Computed values

Formula; Symmetry; Case; Theory; Cell volume per atom [Å3/atom]; measured
KLaPdO3; C2/m; +1.6% biaxial strain in the (010) plane; PBE; 17.0; unstrained KLaPdO3 (C2/m): volume = 15.97 Å³/atom (294 K, diffraction)
Sr₂HfTiO₆; I4/m, no. 87; -1.5% equibiaxial strain in (001); PBEsol; 12.4; -